Simulation summary

PdFeTe2Se2 (space group P2/m) / PET-OMat-S (machine-learned potential) (remark: doubtful: it relaxed to a cell whose proportions differ from the given one's by over 8%; without LO-TO splitting) / top optical phonon: 253 cm-1
YVCu2Si4 (space group P4mm) / PET-MAD-S 1.6 (machine-learned potential) (remark: without LO-TO splitting) / top optical phonon: 357 cm-1
ordered Rb<sub>1.5</sub>K<sub>1.5</sub>AuO (space group P-4m2, no. 115) / DFT (PBE) (remark: without LO-TO splitting) / top optical phonon: 274 cm-1
ordered K<sub>0.5</sub>Li<sub>0.5</sub>TaO<sub>3</sub> (space group R3, no. 146) / MACE-MPA-0 (machine-learned potential) (remark: without LO-TO splitting) / top optical phonon: 908 cm-1
NiPdSi<sub>2</sub> (space group Pm, no. 6) / MACE-MPA-0 (machine-learned potential) (remark: without LO-TO splitting) / top optical phonon: 366 cm-1
Hg<sub>2</sub>CdSeTe<sub>2</sub> (space group P3m1, no. 156) / PET-MAD-S 1.6 (machine-learned potential) (remark: without LO-TO splitting) / top optical phonon: 165 cm-1
Ru4Pd (space group P-3m1) / PET-OMat-S (machine-learned potential) (remark: without LO-TO splitting) / top optical phonon: 260 cm-1
Ag2Se (space group I4/mmm) / SevenNet-l3i5 (machine-learned potential) (remark: without LO-TO splitting) / top optical phonon: 62 cm-1
cubic KCdF3 (space group Pm-3m) / DFT (PBEsol) (remark: without LO-TO splitting) / top optical phonon: 437 cm-1
NaKHI (space group P4mm, no. 99) / WC (remark: without LO-TO splitting) / top optical phonon: 760 cm-1
Al8As5Sb3 (space group Cm) / PET-OMat-S (machine-learned potential) (remark: without LO-TO splitting) / top optical phonon: 360 cm-1
ordered Sn<sub>0.25</sub>Ge<sub>0.75</sub> (space group Cmcm, no. 63) / PET-OMat-S (machine-learned potential) (remark: without LO-TO splitting) / top optical phonon: 256 cm-1
ZrCoP<sub>2</sub> (space group P4/nmm, no. 129), under uniaxial strain of +3% in the [001] direction, other dimensions fixed / DFT (PBE) (remark: without LO-TO splitting) / top optical phonon: 369 cm-1
Ti<sub>3</sub>LiS<sub>6</sub> (space group P-3m1, no. 164) / GFN1-xTB (tight binding) (remark: doubtful: it relaxed to a cell whose proportions differ from the given one's by over 8%; without LO-TO splitting) / top optical phonon: 421 cm-1
LiNO3 (space group R-3c), uniaxial strain ∥ [11-20]: -0.5% / DFT (PBEsol) (remark: without LO-TO splitting) / top optical phonon: 1412 cm-1; vs measured: unstrained LiNO3 (R-3c): highest zone-centre phonon = 1385 cm⁻¹ (single crystal, polarized Raman spectroscopy)
BN, nanosheet, +3% equibiaxial in-plane strain / r2SCAN meta-GGA (remark: without LO-TO splitting) / top optical phonon: 1202 cm-1
Pd<sub>2</sub>Co<sub>2</sub>Fe (space group I4/mmm, no. 139) / MACE-MPA-0 (machine-learned potential) (remark: without LO-TO splitting) / top optical phonon: 209 cm-1
AlTi<sub>3</sub>N<sub>4</sub> (space group P3m1, no. 156) / PET-OMAD-S (machine-learned potential) (remark: without LO-TO splitting) / top optical phonon: 667 cm-1
InAuSb2 (space group R3m) / PET-OMat-S (machine-learned potential) (remark: without LO-TO splitting) / top optical phonon: 151 cm-1
BiAg<sub>2</sub>PO<sub>6</sub> (space group R3, no. 146) / MACE-MPA-0 (machine-learned potential) (remark: without LO-TO splitting) / top optical phonon: 625 cm-1
VTa<sub>3</sub>Se<sub>10</sub> (space group P-4, no. 81) / PET-MAD-S 1.6 (machine-learned potential) (remark: without LO-TO splitting) / top optical phonon: 349 cm-1
rock-salt NaCl (space group Fm-3m) / DFT (PBEsol) (remark: without LO-TO splitting) / top optical phonon: 167 cm-1; vs measured: NaCl (Fm-3m): highest zone-centre phonon = 164 cm⁻¹ (film, far-infrared transmission)
SnSi7 (space group P-43m), -1% biaxial strain in the (001) plane / DFT-LDA (remark: without LO-TO splitting) / top optical phonon: 492 cm-1
ordered Ge<sub>0.125</sub>Si<sub>0.875</sub> (space group Amm2, no. 38), at the lattice parameters of SnSi<sub>7</sub> / PET-OMat-S (machine-learned potential) (remark: without LO-TO splitting) / top optical phonon: 468 cm-1